First-principles data

- GeSi<sub>3</sub>O<sub>8</sub> in No. 71: r²SCAN ΔE<sub>f</sub> -2.58 eV per atom
- ZrSi2-type LuGe<sub>2</sub>: the bands' velocities (r²SCAN, with PBEsol's spin-orbit correction) ħω_p (r2SCAN, incl. any SOC correction) 5.72 eV
- Sn<sub>2</sub>Tm<sub>2</sub>O<sub>7</sub> in No. 227: Boltzmann equation in the hybrid HSE06 coherence fraction κ<sub>C</sub>/κ<sub>L</sub> at 300 K (HSE06, BTE) 25.53 %, HSE06 Boltzmann-transport lattice thermal conductivity anisotropy (highest/lowest direction) at 300 K 1.00, lattice thermal conductivity along the least conductive direction at 300 K (BTE, HSE06) 2.32 W/m-K, mean relative phonon linewidth at 300 K (HSE06) 5.2 %, orientation-averaged phonon thermal conductivity at 300 K calculated with the HSE06 hybrid functional 2.32 W/m-K
- BeAs<sub>2</sub> in No. 98: r²SCAN+rVV10 κ<sub>L</sub> along the highest-κ direction at 300 K (r2SCAN, BTE) 11.71 W/m-K
- Ga<sub>3</sub>ZnZr<sub>4</sub> in No. 44: linear response in r²SCAN electron-phonon coupling parameter λ<sub>el</sub>-ph 0.48
- CaYZn10 in Pmmm, (001) surface: r²SCAN workfunction 3.03 eV
- chalcopyrite LiInTe2 in I-42d: an independent-particle absorption spectrum (r²SCAN+rVV10, shifted to HSE06's gap) calculated absorption onset offset E<sub>onset</sub> − E<sub>g</sub> 0.08 eV
- AgCuIn₂Te₂S₂ in C2: r²SCAN+rVV10 modulus of rigidity 17 GPa, elastic modulus 48 GPa
- Zr<sub>3</sub>O<sub>2</sub> in No. 167: phonons alone in r²SCAN, at 300 K r2SCAN electron mean free path at 300 K, including any spin-orbit correction 11.6 nm, intrinsic (phonon-limited) resistivity ρ at 300 K 68.68 micro-ohm cm
- Ni<sub>4</sub>Sc<sub>3</sub>Ge<sub>4</sub> in No. 71: r²SCAN r2SCAN square-wire resistivity ρ (w = 8 nm, T = 300 K, any SOC correction included) 46.0 micro-ohm cm, Drude relaxation time at 300 K (r2SCAN, with any spin-orbit correction) 15.3 fs, Ziman resistivity ρ<sub>e</sub>-ph at T = 77 K 6.13 micro-ohm cm, ħω_p (r2SCAN, incl. any SOC correction) 2.67 eV, phonon-limited TCR at 300 K (r2SCAN, including any SOC correction) 0.370 % per K, resistivity along the most resistive direction divided by that along the least resistive (r²SCAN, any spin-orbit correction included) 2.60
- Cd<sub>3</sub>Te<sub>2</sub>S in No. 36, (010) surface: r²SCAN+rVV10 surface energy γ 0.38 J/m2
- half-Heusler RuNbSb: r²SCAN average volume per atom 19.5 Å³ per atom
- HgCu<sub>2</sub>GeSeS<sub>3</sub> in No. 8: r²SCAN with independent particles and HSE06's gap, where absorption reaches 1 per μm absorption onset (α = 1 μm⁻¹) 0.99 eV
- Zn2Sn3O8 in C2/m: r²SCAN modulus of rigidity 54 GPa, elastic modulus 144 GPa
- Cu2SiSe2S in Cmc21: HSE calculated energy gap 1.95 eV
- ZnCu<sub>2</sub>GeSe<sub>2</sub>S<sub>2</sub> in No. 31: r²SCAN magnetic moment 0.00 μ_B/atom
- Zn<sub>3</sub>LuN<sub>3</sub> in No. 194: strained cells' levels (r²SCAN, without spin-orbit coupling) hole deformation potential Ξ<sub>h</sub> 2.9 eV
- AlRhSc<sub>2</sub> in No. 123: r²SCAN modulus of rigidity 40 GPa, elastic modulus 106 GPa
- Hf<sub>5</sub>C<sub>4</sub>N in No. 71: r²SCAN, with independent particles optical constant k of the film at 365 nm 1.62, 365 nm refractive index (RI) of the film 2.78
- ZnLi<sub>2</sub>S<sub>2</sub> in No. 156, (11-20) surface: r²SCAN+rVV10 surface energy γ 0.67 J/m2
- M'-type TaYO<sub>4</sub>: r²SCAN ΔE<sub>f</sub> -3.57 eV per atom [experiment: formation enthalpy -2067 kJ/mol (M' monoclinic, powder, 298 K, oxide melt solution calorimetry with literature oxide enthalpies)]
- Ti<sub>6</sub>C<sub>5</sub> in No. 164: r²SCAN average volume per atom 11.0 Å³ per atom
- Co<sub>19</sub>Si<sub>8</sub>B<sub>4</sub> in No. 5: r²SCAN inverse absorption coefficient α⁻¹ at 30.4 nm from time-dependent density functional theory 21.5 nm, inverse absorption coefficient α⁻¹ at 58.4 nm from time-dependent density functional theory 7.6 nm, reflectance at a wavelength of 30.4 nm from time-dependent density functional theory 0.93 %, reflectance at a wavelength of 58.4 nm from time-dependent density functional theory 25.0 %
- CuMg14AlO16 in Pmmm, (100) surface: r²SCAN (remark: may be polar) surface energy γ 1.03 J/m2
- Sc2Ni3B6 in Cmmm: r²SCAN ρ 5.21 g cm⁻³, energy above the convex hull of competing phases 10 meV/atom, cohesive energy (E<sub>coh</sub>) 6.00 eV per atom, electronic density of states at the Fermi level N(E<sub>F</sub>) 0.40 per eV per atom
- Au<sub>5</sub>Cu<sub>6</sub>Si in No. 71: r²SCAN ratio of the second-largest to the largest principal plasma energy 0.97, solar absorptance α<sub>s</sub> (flat surface) 25 %, visible light transmittance of a film 10 nm thick 37 %, −ε<sub>1</sub>/ε<sub>2</sub> at 633 nm 1.37, 633 nm reflectivity 74 %, reflectivity difference ΔR between polarisations at λ = 633 nm 10 points
- TiAg<sub>2</sub>Cs<sub>2</sub>S<sub>4</sub> in No. 132: r²SCAN+rVV10 ΔE<sub>f</sub> -1.20 eV per atom
- Y3CuSiS7 in P63: the Bethe-Salpeter equation for an X-ray absorption spectrum (on r²SCAN's bands) (remark: at one of S's 3 sites) BSE-calculated cross-section σ at the first peak of the sulfur K-edge NEXAFS spectrum 0.22 Mb
- CuY<sub>2</sub>Se in No. 63: r²SCAN+rVV10 magnetic moment 0.00 μ_B/atom
- Al<sub>4</sub>Pr<sub>3</sub>LaO<sub>12</sub> in No. 155: HSE κ<sub>L</sub> along the highest-κ<sub>L</sub> direction (BTE, HSE06, 300 K) 8.82 W/m-K, increase in lattice thermal conductivity on isotopic purification at 300 K (HSE06) 0.08 %
- Pd<sub>5</sub>B<sub>2</sub> in No. 15: r²SCAN λ⟨ω²⟩ (r2SCAN) 222 meV², logarithmically averaged phonon energy ħω_log 16.7 meV
- Nb<sub>3</sub>LaSr<sub>3</sub>O<sub>12</sub> in No. 146, gap: G0W0, wavelength: 365, pitch: 164, height: 292: r²SCAN with the gap of G₀W₀@r²SCAN, with independent particles 365 nm refractive index (RI) of the film 2.19, optical constant k of the film at 365 nm 0.00